Within HSE06+D3, calcite-type FeBO₃ (remark: D3 may have made this false) is found to have a theoretical band gap Eg of 3.71 eV. Within OFR2, CaMg2Bi2 (space group P-3m1) is found to have a cell length a of 4.714 Å and a c of 7.603 Å. As measured, CaMg2Bi2 (P-3m1) has a = 4.733, c = 7.678 Å (CaAl2Si2 type, trigonal, 300 K, neutron powder diffraction).